Computed values

1. rhombohedral SnSi3 [R3m]: rSCAN theoretical bandgap 0.36 eV
2. HfZrSi2O8 [I-4m2], -3% biaxial strain in the (001) plane: DFT (PBEsol) theoretical bandgap 4.98 eV
3. InGaTe2, atomically thin sheet: r2SCAN meta-GGA theoretical bandgap 1.68 eV
4. La2RuAlO6 [P4/mmm]: HSE03 theoretical bandgap 0.00 eV
5. tetragonal Li2VSe2 [P-4m2]: HSE06 hybrid DFT theoretical bandgap 0.00 eV
6. monoclinic In2B3N3P2 [Cm], at 5 GPa: DFT (PBEsol) theoretical bandgap 0.40 eV
7. CuInP2Se6, atomically thin sheet, +2% uniaxial strain along a shortest lattice vector: HSE06 hybrid DFT theoretical bandgap 1.55 eV
8. trigonal WSiGe [P3212], -1.5% uniaxial strain along [0001]: DFT-LDA theoretical bandgap 0.00 eV
9. tetragonal SnHfO4 [I41/a]: GW (G0W0@PBE) theoretical bandgap 4.60 eV
10. orthorhombic WMo3Te8 [Pmm2], +1.6% biaxial strain in the (010) plane: GW (G0W0@PBE) (remark: doubtful: the step to a band edge, which was taken from another method's bands, may not hold here) theoretical bandgap 0.97 eV
11. monoclinic CaZn3O4 [Cm]: HSE06@PBE theoretical bandgap 3.07 eV
12. monoclinic Cd6ZnSTe6 [Cm], -0.5% biaxial strain in the (100) plane: HSE06@PBE theoretical bandgap 1.41 eV
13. orthorhombic RuCo2Si6 [Immm], at 10 GPa: r2SCAN meta-GGA theoretical bandgap 0.00 eV
14. orthorhombic W3MoS8 [Imm2], +3% shear strain between [001] and [010]: vdW-DF-cx (remark: doubtful: the k-points may have missed a band edge, or a crossing of bands) theoretical bandgap 0.82 eV; vs expt.: Mo0.25W0.75S2 (alloy, P63/mmc): band gap 2.27 eV (1 layer, 300 K, scanning tunnelling spectroscopy)
15. monoclinic Co3NiTe4 [P2/m], on the lattice of Co3PdTe4: DFT (PBE) theoretical bandgap 0.00 eV
16. TaZrN2 [P-6], on the lattice of TaVN2: TPSS theoretical bandgap 0.00 eV
17. ideal beta-cristobalite GeO2 [Fd-3m]: DFT-LDA (remark: doubtful) theoretical bandgap 3.04 eV; vs expt.: GeO2 (rutile, P42/mnm): band gap 4.68 eV (10 K, optical absorption)
18. BaAl2B2O7 [R32]: r2SCAN meta-GGA theoretical bandgap 5.26 eV; vs expt.: optical gap 6.19 eV
19. TaNbN2 [Pmmn], at 2.5 GPa: r2SCAN+rVV10 theoretical bandgap 0.00 eV
20. trigonal LaScO3 [P3m1], at 8 GPa: optB86b-vdW theoretical bandgap 3.64 eV; vs expt.: LaScO3 (Pnma) at ambient pressure: band gap 6.0 eV (onset of optical conductivity)
21. cubic La2O3 [Ia-3]: r2SCAN meta-GGA theoretical bandgap 3.90 eV; vs expt.: La2O3 (C-form, Ia-3): optical gap 5.6 eV (film, onset of strong absorption, UV absorption edge)
22. trigonal HfMoSe3Te [P3m1]: HSE06 hybrid DFT theoretical bandgap 0.00 eV
23. rhombohedral Nb3V3Fe2 [R3m]: DFT (PBE) theoretical bandgap 0.00 eV
24. AuCu I, +2% biaxial strain in the (001) plane: DFT (PBEsol) theoretical bandgap 0.00 eV
25. β-quartz SiO2, +2% biaxial strain in the (10-10) plane, other dimensions held: HSE06@PBE theoretical bandgap 7.32 eV; vs expt.: unstrained SiO2 (phase not stated): band gap 9.0 eV (indirect)
26. orthorhombic Fe2CrO4 [Imma]: vdW-DF-cx theoretical bandgap 0.00 eV
27. K2TaNbSe6 [P4/mmm]: DFT-LDA theoretical bandgap 0.00 eV
28. t-ZrO2, +2% uniaxial strain along [001], other dimensions held: r2SCAN meta-GGA theoretical bandgap 4.74 eV; vs expt.: unstrained ZrO2 (tetragonal, P42/nmc): band gap 5.8 eV
29. rhombohedral BiIn2GaSe6 [R3]: PBE+D3(BJ) theoretical bandgap 0.66 eV
30. tetragonal MgS3 [P-421m]: SCAN theoretical bandgap 2.23 eV
31. monoclinic Bi4Sb2Te9 [C2/m], -1.5% uniaxial strain along [010]: PBE+D3(BJ) (remark: doubtful: the gap is so narrow that the bands may be crossed or inverted) theoretical bandgap 0.13 eV
32. Ge2N2O [Imm2]: GLLB-SC theoretical bandgap 4.19 eV